Simulation summary

## HfSnPt2Se8 [P2/m, No. 10], -1.2% strain applied along the [100] axis
r²SCAN+D3(BJ) results
lattice parameter a: 6.308 Å
length of lattice vector b: 3.768 Å
lattice parameter c: 11.89 Å
crystallographic density Dx: 7.749 g/cc
mean NN distance: 2.554 Å
shortest center-to-vertex distance in the Se coordination polyhedron: 2.516 Å

## Hf6CNO [P312, No. 149]
DFT (r2SCAN) results
lattice parameter a: 5.608 Å
lattice parameter c: 5.136 Å
crystallographic density Dx: 13.21 g/cc
mean NN distance: 2.250 Å
shortest center-to-vertex distance in the O coordination polyhedron: 2.291 Å
largest O–ligand distance in the first coordination shell: 2.291 Å

## TiNBr [R-3m, No. 166]
r²SCAN+D3(BJ) results
lattice parameter a: 3.428 Å
lattice parameter c: 28.39 Å
crystallographic density Dx: 4.888 g/cc
mean NN distance: 2.248 Å
avg. distance from Ti to its 4 NNs: 2.011 Å

## MgZr [P-3m1, No. 164]
DFT (r2SCAN) results
lattice parameter a: 3.216 Å
lattice parameter c: 10.40 Å
crystallographic density Dx: 4.120 g/cc
mean NN distance: 3.147 Å

## MnP-type PdSi [Pnma, No. 62], -1.2% (100) biaxial strain
DFT (r2SCAN) results
lattice parameter a: 5.636 Å
length of lattice vector b: 3.413 Å
lattice parameter c: 6.065 Å
crystallographic density Dx: 7.658 g/cc
mean NN distance: 2.439 Å
shortest center-to-vertex distance in the Si coordination polyhedron: 2.439 Å
expt.: PdSi (Pnma): a = 5.65, b = 3.4, c = 6.15 Å (powder, X-ray diffraction, on the paper's own axes); unstrained PdSi (MnP type, Pnma): density = 7.76 g/cm³

## Ca3Sn2PbTe6 [C2/m, No. 12]
DFT (r2SCAN) results
lattice parameter a: 14.35 Å
length of lattice vector b: 6.407 Å
lattice parameter c: 9.076 Å
crystallographic density Dx: 5.584 g/cc
mean NN distance: 3.188 Å
lattice angle β of the conventional cell: 108.4 degrees

## BrF5 [Cmc21, No. 36], external pressure of 4.5 GPa
r²SCAN+D3(BJ) results
lattice parameter a: 5.962 Å
length of lattice vector b: 6.684 Å
lattice parameter c: 7.499 Å
crystallographic density Dx: 3.888 g/cc
mean NN distance: 1.763 Å
shortest center-to-vertex distance in the F coordination polyhedron: 1.709 Å
expt.: BrF5 (Cmc21) at ambient pressure: density = 3.09 g/cm³ (212 K)

## LaPbSbO6 [P312, No. 149], +1% (11-20) biaxial strain
DFT (r2SCAN) results
lattice parameter a: 5.498 Å
lattice parameter c: 5.232 Å
crystallographic density Dx: 6.906 g/cc
mean NN distance: 2.070 Å
shortest center-to-vertex distance in the Pb coordination polyhedron: 2.165 Å
largest Pb–ligand distance in the first coordination shell: 2.181 Å

## ordered CdS0.25Se0.75 [R3m, No. 160], +2% (0001) biaxial strain
hybrid DFT (HSE06) results
lattice parameter a: 4.383 Å
lattice parameter c: 41.47 Å
crystallographic density Dx: 5.190 g/cc
mean NN distance: 2.633 Å
shortest center-to-vertex distance in the Se coordination polyhedron: 2.664 Å
largest Se–ligand distance in the first coordination shell: 2.672 Å

## LaSn [P21/m, No. 11]
DFT (r2SCAN) results
lattice parameter a: 4.843 Å
length of lattice vector b: 4.443 Å
lattice parameter c: 6.471 Å
crystallographic density Dx: 6.626 g/cc
mean NN distance: 3.185 Å
avg. distance from Sn to its 9 NNs: 3.331 Å

## Na2PbI4 [Cmmm, No. 65], -2.4% (001) biaxial strain
DFT (r2SCAN) results
lattice parameter a: 8.920 Å
length of lattice vector b: 12.72 Å
lattice parameter c: 4.669 Å
crystallographic density Dx: 4.769 g/cc
mean NN distance: 3.200 Å
shortest center-to-vertex distance in the Na coordination polyhedron: 3.180 Å

## BaMgO2 [P3121, No. 152]
hybrid DFT (HSE06) results
lattice parameter a: 5.894 Å
lattice parameter c: 6.740 Å
crystallographic density Dx: 4.757 g/cc
mean NN distance: 2.129 Å
avg. distance from Mg to its 4 NNs: 1.967 Å

## ilmenite CdSnO3 [R-3, No. 148], -0.75% strain applied along the [11-20] axis
DFT (r2SCAN) results
lattice parameter a: 5.479 Å
lattice parameter c: 15.06 Å
crystallographic density Dx: 7.142 g/cc
mean NN distance: 2.084 Å
shortest center-to-vertex distance in the Sn coordination polyhedron: 2.046 Å
largest Sn–ligand distance in the first coordination shell: 2.115 Å
expt.: unstrained CdSnO3 (R-3): a = 5.453, c = 14.96 Å; unstrained CdSnO3 (perovskite type, Pnma): density = 7.615 g/cm³ (X-ray cell volume)

## Al4BAs3Sb2 [R3m], at 2 GPa
DFT (r2SCAN) results
lattice parameter a: 4.009 Å
lattice parameter c: 49.67 Å
crystallographic density Dx: 4.229 g/cc
mean NN distance: 2.394 Å
shortest center-to-vertex distance in the As coordination polyhedron: 2.067 Å
largest As–ligand distance in the first coordination shell: 2.448 Å

## KZnAs [P63/mmc, No. 194]
hybrid DFT (HSE06) results
lattice parameter a: 4.239 Å
lattice parameter c: 10.35 Å
crystallographic density Dx: 3.699 g/cc
mean NN distance: 2.819 Å
expt.: a = 4.23, c = 10.234 Å (diffraction)

## chalcopyrite CuInS2, external pressure of 4.5 GPa
DFT (r2SCAN) results
lattice parameter a: 5.421 Å
lattice parameter c: 10.95 Å
crystallographic density Dx: 5.004 g/cc
mean NN distance: 2.312 Å
shortest center-to-vertex distance in the Cu coordination polyhedron: 2.264 Å
largest Cu–ligand distance in the first coordination shell: 2.264 Å
expt.: CuInS2 (chalcopyrite, I-42d) at ambient pressure: density = 4.75 g/cm³; CuInS2 (roquesite, I-42d) at ambient pressure: a = 5.51, c = 11.05 Å

## AgLi2LaP2 [P-3m1], -3% uniaxial strain along [0001]
hybrid DFT (HSE06) results
lattice parameter a: 4.297 Å
lattice parameter c: 6.672 Å
crystallographic density Dx: 5.020 g/cc
mean NN distance: 2.660 Å
shortest center-to-vertex distance in the P coordination polyhedron: 2.573 Å
largest P–ligand distance in the first coordination shell: 3.011 Å

## ScSb2Se2S2Br [C2/m], -2% uniaxial strain along [010]
r²SCAN+D3(BJ) results
lattice parameter a: 12.67 Å
length of lattice vector b: 3.728 Å
lattice parameter c: 9.530 Å
crystallographic density Dx: 4.918 g/cc
mean NN distance: 2.682 Å
shortest center-to-vertex distance in the Se coordination polyhedron: 2.663 Å

## YPtAuAg [I-4m2, No. 119], +0.5% strain applied along the [001] axis
DFT (r2SCAN) results
lattice parameter a: 4.212 Å
lattice parameter c: 8.459 Å
crystallographic density Dx: 13.03 g/cc
mean NN distance: 2.978 Å
shortest center-to-vertex distance in the Ag coordination polyhedron: 2.978 Å
largest Ag–ligand distance in the first coordination shell: 2.984 Å

## Cu2CdSiSe4 [Pmn21], +2% uniaxial strain along [010]
hybrid DFT (HSE06) results
lattice parameter a: 7.979 Å
length of lattice vector b: 7.002 Å
lattice parameter c: 6.574 Å
crystallographic density Dx: 5.276 g/cc
mean NN distance: 2.374 Å
shortest center-to-vertex distance in the Se coordination polyhedron: 2.295 Å

## ordered In0.75Al0.25As0.75Sb0.25 [Pmm2, No. 25], external pressure of 0.5 GPa
hybrid DFT (HSE06) results
lattice parameter a: 4.304 Å
length of lattice vector b: 8.635 Å
lattice parameter c: 6.060 Å
crystallographic density Dx: 5.294 g/cc
mean NN distance: 2.581 Å
shortest center-to-vertex distance in the As coordination polyhedron: 2.478 Å

## Mn2CoGe [F-43m, No. 216]
DFT (r2SCAN) results
lattice parameter a: 5.951 Å
crystallographic density Dx: 7.610 g/cc
mean NN distance: 2.577 Å
shortest center-to-vertex distance in the Mn coordination polyhedron: 2.577 Å
largest Mn–ligand distance in the first coordination shell: 2.577 Å
expt.: a = 5.8 Å (polycrystal, powder XRD)

## PdAg [Fd-3m, No. 227]
DFT (r2SCAN) results
lattice parameter a: 7.991 Å
crystallographic density Dx: 11.16 g/cc
mean NN distance: 2.825 Å

## CaHfIr [P4/nmm, No. 129]
DFT (r2SCAN) results
lattice parameter a: 4.506 Å
lattice parameter c: 7.214 Å
crystallographic density Dx: 9.315 g/cc
mean NN distance: 2.824 Å

## CuAuAl2S4 [I-4, No. 82]
DFT (r2SCAN) results
lattice parameter a: 5.442 Å
lattice parameter c: 10.56 Å
crystallographic density Dx: 4.701 g/cc
mean NN distance: 2.299 Å

## Ga3AlP3N [Pmm2, No. 25]
DFT (r2SCAN) results
lattice parameter a: 3.655 Å
length of lattice vector b: 7.428 Å
lattice parameter c: 5.152 Å
crystallographic density Dx: 4.072 g/cc
mean NN distance: 2.166 Å

## WC-type HfS [P-6m2]
DFT (r2SCAN) results
lattice parameter a: 3.393 Å
lattice parameter c: 3.434 Å
crystallographic density Dx: 10.21 g/cc
mean NN distance: 2.605 Å
shortest distance between hafnium and a neighbouring atom: 2.605 Å
expt.: a = 3.375, c = 3.435 Å (hexagonal)

## La2AgF8 [C2/m, No. 12]
DFT (r2SCAN) results
lattice parameter a: 7.569 Å
length of lattice vector b: 11.33 Å
lattice parameter c: 4.423 Å
crystallographic density Dx: 4.883 g/cc
mean NN distance: 2.233 Å
lattice angle β of the conventional cell: 105.5 degrees

## BaMg2Cu2 [I4/mmm], +0.75% uniaxial strain along [001]
DFT (r2SCAN) results
lattice parameter a: 4.388 Å
lattice parameter c: 12.27 Å
crystallographic density Dx: 4.400 g/cc
mean NN distance: 2.854 Å
shortest center-to-vertex distance in the Ba coordination polyhedron: 3.373 Å
largest Ba–ligand distance in the first coordination shell: 3.772 Å

## ZrZnIn2 [P4/mmm, No. 123], external pressure of 1.5 GPa
DFT (r2SCAN) results
lattice parameter a: 4.297 Å
lattice parameter c: 4.265 Å
crystallographic density Dx: 8.142 g/cc
mean NN distance: 3.027 Å
mean In-site bond distance (CN = 12): 3.031 Å

## MgIr3 [Imm2, No. 44]
DFT (r2SCAN) results
lattice parameter a: 2.749 Å
length of lattice vector b: 8.801 Å
lattice parameter c: 4.757 Å
crystallographic density Dx: 17.34 g/cc
mean NN distance: 2.661 Å
shortest center-to-vertex distance in the Mg coordination polyhedron: 2.653 Å

## Co2NiCu3Sn6 [R-3, No. 148], external pressure of 12 GPa
DFT (r2SCAN) results
lattice parameter a: 6.743 Å
lattice parameter c: 14.75 Å
crystallographic density Dx: 9.258 g/cc
mean NN distance: 2.485 Å
shortest center-to-vertex distance in the Sn coordination polyhedron: 2.514 Å
largest Sn–ligand distance in the first coordination shell: 2.613 Å